{"formula": "BaCdBiF", "sg": "P4/nmm", "case": "+1% axial strain in the [001] direction", "xc": "DFT (PBE)", "mean strain normal to the load axis [%]": -0.262}
{"formula": "HfTaC2", "sg": "P4/mmm", "case": "at 15 GPa", "xc": "DFT (PBE)", "cell parameter a [Å]": 3.174, "c lattice constant [Å]": 4.468, "ρ [g/cc]": 14.15, "average nearest-neighbour interatomic distance [Å]": 2.234, "shortest bond length from Ta to its first coordination sphere [Å]": 2.234, "first-shell Ta bond distance (max.) [Å]": 2.244, "experimental value": "Ta0.5Hf0.5C (alloy, rock salt, Fm-3m) at ambient pressure: density 13.6 g/cm³ (X-ray diffraction)"}
{"formula": "tetragonal BaTiO₃", "sg": "P4mm", "xc": "r2SCAN meta-GGA", "remark": "doubtful: it includes the strain energy of another functional's geometry", "energy relative to the R3m phase [meV atom⁻¹]": 0.47}
{"formula": "BaHg₂CTe", "sg": "P3m1", "xc": "DFT (PBE)", "remark": "without LO-TO splitting", "top zone-centre optical mode [cm⁻¹]": 390}
{"formula": "S", "sg": "P3₁21", "case": "P = 1.5 GPa", "xc": "PBE+D3", "V/N [Å³/atom]": 22.6, "experimental value": "S (Fddd) at ambient pressure: volume 25.78 Å³/atom (diffraction)"}
{"formula": "2H-LiNbS₂", "sg": "P6₃/mmc", "case": "-2.4% axial strain in the [112̄0] direction", "xc": "DFT (PBEsol)", "mean strain normal to the load axis [%]": 0.547}
{"formula": "AlGa₂P₃", "sg": "Imm2", "xc": "DFT (PBEsol)", "V/N [Å³/atom]": 20.2}
{"formula": "ReSSe", "sg": "R3m", "xc": "DFT (PBE)", "remark": "doubtful: it includes the strain energy of another functional's geometry", "E_form [eV atom⁻¹]": -0.17}
{"formula": "CsSbF₆", "sg": "R3̄", "xc": "DFT-LDA", "V/N [Å³/atom]": 16.0, "experimental value": "volume 18.62 Å³/atom (diffraction)"}
{"formula": "MgCoO₂", "sg": "P3m1", "xc": "MACE-MPA-0 (machine-learned potential)", "remark": "not the ground state", "polycrystalline shear modulus in the Voigt-Reuss-Hill approximation [GPa]": 48.95, "polycrystalline Young's modulus (Hill) [GPa]": 130.8, "single-crystal elastic constant C11 [GPa]": 208.1, "single-crystal elastic constant C12 [GPa]": 110.9, "single-crystal elastic constant C13 [GPa]": 97.55, "single-crystal elastic constant C33 [GPa]": 177.6}
{"formula": "PbLaV2O5", "sg": "P4/mmm", "xc": "SCAN", "electronic density of states near the Fermi level (within about 0.2 eV) [states/eV per atom]": 0.508, "electron spin polarization in an energy window around E_F [%]": 78.16, "max. atomic spin moment m_s [Bohr magnetons]": 1.528}
{"formula": "In4Ga2P3As3", "sg": "Cm", "case": "-1.5% uniaxial strain along [001]", "xc": "HSE06@PBE", "computed band gap [eV]": 0.99}